DFT results

Formula & Space group & Case & measured & Functional & Result \\
\hline
Li$_{2}$AuBi & F-43m, no. 216 & - & volume = 18.38 Å³/atom (diffraction) & PET-MAD-S 1.6 (machine-learned potential) & average volume per atom 19 Å3/atom \\
rhombohedral YLuSe2F2 & R-3m & (0001) plane strained biaxially by +0.8% & - & MACE-MPA-0 (machine-learned potential) & average volume per atom 22 Å3/atom \\
TaIr3 & Pm-3m & on the lattice of FeIr3 & - & optB88-vdW & bulk modulus B$_{0}$ 461 GPa \\
eta′-Cu$_{6}$Sn$_{5}$ & - & (001) in-plane biaxial strain of +2% & unstrained Cu6Sn5 (C2/c): volume = 17.78 Å³/atom (diffraction) & PET-MAD-S 1.6 (machine-learned potential) & average volume per atom 18 Å3/atom \\